{"compound": "Pb5MgSe3S3", "space_group": "P4/mmm, tetragonal", "method": "DFT-HSE06", "a-axis lattice constant [angstrom]": 4.243, "c lattice constant [angstrom]": 17.95, "volumetric mass density [g/cm^3]": 7.159, "average nearest-neighbor distance ⟨d_NN⟩ [angstrom]": 2.851, "mean shortest distance from S to any other atom [angstrom]": 2.729}
{"compound": "Sc4SbTeSe2", "space_group": "P2/m, monoclinic", "method": "DFT-r2SCAN", "a-axis lattice constant [angstrom]": 6.931, "lattice constant b [angstrom]": 3.992, "c lattice constant [angstrom]": 6.985, "volumetric mass density [g/cm^3]": 5.343, "average nearest-neighbor distance ⟨d_NN⟩ [angstrom]": 2.770, "angle β between the conventional lattice vectors a and c [°]": 109.2}
{"compound": "ZrPtSi2", "space_group": "Cmcm, orthorhombic", "system": "As atom occupying a Si lattice site (3-fold site), 1 in 36", "method": "DFT-r2SCAN", "a-axis lattice constant [angstrom]": 3.763, "lattice constant b [angstrom]": 17.83, "c lattice constant [angstrom]": 3.929, "average bond length at the dopant site (3 nearest neighbors) [angstrom]": 2.433, "relative change in mean atomic volume [%]": 0.285}
{"compound": "Y3MnAl3Ge2", "space_group": "P-62m, hexagonal", "method": "DFT-r2SCAN", "remark": "not the ground state", "a-axis lattice constant [angstrom]": 6.952, "c lattice constant [angstrom]": 4.241, "volumetric mass density [g/cm^3]": 5.125, "average nearest-neighbor distance ⟨d_NN⟩ [angstrom]": 2.754, "minimum distance between any two atoms [angstrom]": 2.664}
{"compound": "Sn8Ge2S9Se", "space_group": "P1", "method": "DFT-PBEsol", "a-axis lattice constant [angstrom]": 3.999, "lattice constant b [angstrom]": 7.022, "c lattice constant [angstrom]": 16.61}
{"compound": "ScBi2SbSe6", "system": "As substituting for Se (site 2 of 6) in a sheet, 1 in 24", "method": "DFT-r2SCAN", "a-axis lattice constant [angstrom]": 4.021, "lattice constant b [angstrom]": 7.093, "separation of the outermost nuclei along the surface normal [angstrom]": 6.816, "average bond length at the dopant site (6 nearest neighbors) [angstrom]": 2.929, "change in the in-plane area per atom [%]": -0.525}
{"compound": "orthorhombic perovskite CaVO3", "measured": "b = 7.521 Å (on the paper's own axes)", "method": "DFT-r2SCAN", "a-axis lattice constant [angstrom]": 5.326, "lattice constant b [angstrom]": 7.501, "c lattice constant [angstrom]": 5.290}
{"compound": "Ge2MnSe4", "space_group": "R-3m, rhombohedral", "system": "Ta atom occupying a Mn lattice site, 1 in 4", "method": "r2SCAN+rVV10", "a-axis lattice constant [angstrom]": 3.716, "c lattice constant [angstrom]": 39.41, "average bond length at the dopant site (6 nearest neighbors) [angstrom]": 2.577, "relative change in mean atomic volume [%]": 2.480}
{"compound": "Au3Ag2In3", "space_group": "P6_3/mcm, hexagonal", "method": "DFT-r2SCAN", "a-axis lattice constant [angstrom]": 8.102, "c lattice constant [angstrom]": 5.782}
{"compound": "LaPtPd4", "space_group": "Cmmm, orthorhombic", "method": "DFT-r2SCAN", "a-axis lattice constant [angstrom]": 5.350, "lattice constant b [angstrom]": 9.272, "c lattice constant [angstrom]": 4.463, "volumetric mass density [g/cm^3]": 11.40, "average nearest-neighbor distance ⟨d_NN⟩ [angstrom]": 2.750, "average distance from Pd to its 8 nearest neighbors [angstrom]": 2.749}
{"compound": "Cd7Se3Te4", "space_group": "P1, triclinic", "method": "DFT-r2SCAN", "a-axis lattice constant [angstrom]": 4.520, "lattice constant b [angstrom]": 7.808, "c lattice constant [angstrom]": 13.47}
{"compound": "Ta2W3Si10", "space_group": "C2/m, monoclinic", "method": "DFT-r2SCAN", "a-axis lattice constant [angstrom]": 12.53, "lattice constant b [angstrom]": 3.240, "c lattice constant [angstrom]": 10.23, "volumetric mass density [g/cm^3]": 9.545, "average nearest-neighbor distance ⟨d_NN⟩ [angstrom]": 2.621, "angle β between the conventional lattice vectors a and c [°]": 90.09}
{"compound": "Sr2Mg2SiGe", "space_group": "P4mm", "method": "DFT-r2SCAN", "a-axis lattice constant [angstrom]": 4.544, "c lattice constant [angstrom]": 7.552}
{"compound": "yttrium fluoroselenide (YSeF)", "space_group": "P6_3/mmc, hexagonal", "method": "DFT-HSE06", "a-axis lattice constant [angstrom]": 3.972, "c lattice constant [angstrom]": 8.004, "volumetric mass density [g/cm^3]": 5.676, "average nearest-neighbor distance ⟨d_NN⟩ [angstrom]": 2.543, "minimum distance between any two atoms [angstrom]": 2.293}
{"compound": "Zr2NiAl8", "space_group": "P4/mmm, tetragonal", "method": "DFT-r2SCAN", "a-axis lattice constant [angstrom]": 4.096, "c lattice constant [angstrom]": 10.78}
{"compound": "Ti23PbAl8O4", "space_group": "P4mm", "method": "DFT-r2SCAN", "a-axis lattice constant [angstrom]": 8.160, "c lattice constant [angstrom]": 8.286}